Computed values

Within r2SCAN+rVV10, triclinic C₄P₂F₁₂ (P-1, #2) is found to have a V/N of 13 Å3/atom.
Experiment gives InBO3 (R-3c) a volume of 10.36 Å³/atom (296 K, diffraction). calcite-type InBO3 (R-3c) was studied in r2SCAN+rVV10, where its V/N equals 10 Å3/atom.
tetragonal Cu₃NbTe₄ (I-42m, #121) was studied in r2SCAN+rVV10, where its V/N equals 27 Å3/atom.
Within PBE0, tetragonal BaAg₇Au₈F₃₂ (I422, #97) is found to have a V/N of 16 Å3/atom.
Within r²SCAN, orthorhombic Lu₃SiC (Cmcm, #63) is found to have a V/N of 20 Å3/atom.
hexagonal Fe₂Be₃B (P6₃/mmc, #194) was studied in r²SCAN, where its V/N equals 8 Å3/atom.
orthorhombic Ag₂NiF₄ (Pbam, #55) was studied in r²SCAN, where its V/N equals 13 Å3/atom.
orthorhombic Fe₂CoAl (Immm, #71) was studied in r²SCAN, where its V/N equals 12 Å3/atom.
Within r2SCAN+rVV10, orthorhombic GeClF₃ (Cmc2₁, #36) is found to have a V/N of 18 Å3/atom.
Mo5Ge3 (I4/mcm) was studied in GGA-PBEsol, where its V/N equals 15 Å3/atom.
Within r²SCAN, orthorhombic NdPd₂Si (Pnma, #62) is found to have a V/N of 18 Å3/atom.
Within r²SCAN, hexagonal YRh₃B₂ (P6/mmm, #191) is found to have a V/N of 13 Å3/atom.